Computed values

HfTaTi$_2$O$_8$ [C2/m], biaxially strained by +1.5% in the (001) plane by DFT-r2SCAN => volume 11.5 Å³/atom
SbS$_2$ [C2/m] by r2SCAN+D3(BJ) => volume 25.0 Å³/atom
FeAl [Pm-3m] by MACE-MPA-0 (machine-learned potential) => volume 11.7 Å³/atom; vs experiment: volume 12.32 Å³/atom (diffraction)
La$_4$Ti$_3$O$_{12}$ [R-3], biaxially strained by +0.8% in the (0001) plane by PET-OMat-S (machine-learned potential) => volume 12.7 Å³/atom; vs experiment: unstrained La4Ti3O12 (R-3): volume 12.33 Å³/atom (diffraction)
Sr$_2$Zr$_3$O$_8$ [C2/m] by r2SCAN+D3(BJ)-ATM => volume 15.3 Å³/atom
Nb$_5$WV$_4$ [P4/mmm] by DFT-PBEsol => volume 15.6 Å³/atom
DyAgCu4 [F-43m] by DFT-PBEsol => volume 14.5 Å³/atom
AlB2-type CrB2 [P6/mmm], +0.5% uniaxial strain along [0001] by DFT-PBEsol => volume 7.5 Å³/atom; vs experiment: unstrained CrB2 (P6/mmm): volume 7.82 Å³/atom (diffraction)